Simulation summary

At the r2SCAN level, LiBe2BS4 (space group I-4) shows a net magnetization of 0.00 μB per atom.

At the r2SCAN+rVV10 level, a SiF(0001) slab (space group P3̄m1, No. 164) shows a valence band maximum below the vacuum level of 6.52 eV.

According to r2SCAN, marcasite-type OsP₂ (space group Pnnm, No. 58) has a net magnetization of 0.00 μB per atom.

At the r2SCAN level, WO3 (space group P63/mcm) (remark: without LO-TO splitting) shows a highest-frequency Γ mode without LO–TO splitting of 1056 cm^-1.

At the r2SCAN+rVV10 level, the (10-1) surface of Si2TeSe3 (space group C2) shows a surface energy per unit area of 0.63 J/m².

According to Meep, on r2SCAN, Ca₄Sc₂Pb₂CO (space group P4/mmm, No. 123) has a wire-grid PER at 365 nm of 31.3 dB and a wire-grid polarizer transmittance at 365 nm of 65 %.

According to r2SCAN, Be2Ga2O5 (space group Ima2) has a mass density of 5.06 g/cm^3, an energy relative to competing phases of 196 meV per atom and an atomization energy per atom of 5.34 eV/atom.

According to r2SCAN, a GaGeSiP(112̄0) slab (space group R3m, No. 160) has a surface energy per unit area of 1.18 J/m².

According to anisotropic Eliashberg theory in r2SCAN, Tb₃Al (space group P6₃/mmc, No. 194) has a superconducting transition temperature from anisotropic Eliashberg theory with the r2SCAN functional of 4.7 K.

According to r2SCAN, TaP (space group I4₁md, No. 109) has a bulk modulus B_0 of 215 GPa. In the lab, it shows a bulk modulus of 225 GPa (synchrotron XRD in a diamond anvil cell).

At the r2SCAN level, LiPo₄Te₃ (space group Immm, No. 71) shows a width of the transparency window above the lowest plasmon of 0.00 eV, a width of the hyperbolic energy window of 0.00 eV, a C* of 0.0, a CIE 1976 lightness (L*) of 95, a color coordinate a* of 0.00 and a colour coordinate b* of 0.0.

At the r2SCAN level, ordered Ba₀.₅Ca₀.₅SnTeO₆ (space group P2₁, No. 4) shows a formation enthalpy of -1.90 eV/atom.